At the HSEsol level, LuMgAuS3 (R3m) shows an average volume per atom of 24.0 A^3/atom.
According to r2SCAN+rVV10, Si3As4 (I-42m) has an average volume per atom of 21.6 A^3/atom.
At the DFT (r2SCAN) level, AlSi6As (P3m1) shows an average volume per atom of 20.8 A^3/atom.
At the rev-vdW-DF2 level, RbBiC2O6 (P21) shows an average volume per atom of 14.3 A^3/atom.
At the hybrid DFT (HSE06) level, HZO (Pmma) shows an average volume per atom of 14.1 A^3/atom.
At the r2SCAN+rVV10 level, MgAs2Te4 (R-3m) shows an average volume per atom of 27.9 A^3/atom.
According to hybrid DFT (HSE06), TiPb2GeO6 (Fm-3m) has an average volume per atom of 11.6 A^3/atom.
At the DFT (r2SCAN) level, Zr3B4S (R-3m) shows an average volume per atom of 12.1 A^3/atom.
At the r2SCAN+rVV10 level, Bi9Te (C2/m) (no spin) shows an average volume per atom of 35.3 A^3/atom.
Measurements on SnSr2 (Pnma) find a volume of 37.95 Å³/atom (diffraction). At the DFT (r2SCAN) level, SnSr2 (Pnma) shows an average volume per atom of 38.3 A^3/atom.
At the DFT (r2SCAN) level, Ru4Ga4Ge4Si (Cmce) shows an average volume per atom of 15.4 A^3/atom.
According to r2SCAN+U, V3Nb3O8 (P21/m) has an average volume per atom of 11.2 A^3/atom.
According to r2SCAN+rVV10, Al3SbTe3 (Pmm2) has an average volume per atom of 31.2 A^3/atom.
At the DFT (r2SCAN) level, PtFeP6 (Pn-3) shows an average volume per atom of 15.4 A^3/atom.
At the hybrid DFT (HSE06) level, K7GeO8P (P21) shows an average volume per atom of 18.2 A^3/atom.
According to r2SCAN+rVV10, nitrosonium hexafluoroarsenate (R3) has an average volume per atom of 12.7 A^3/atom.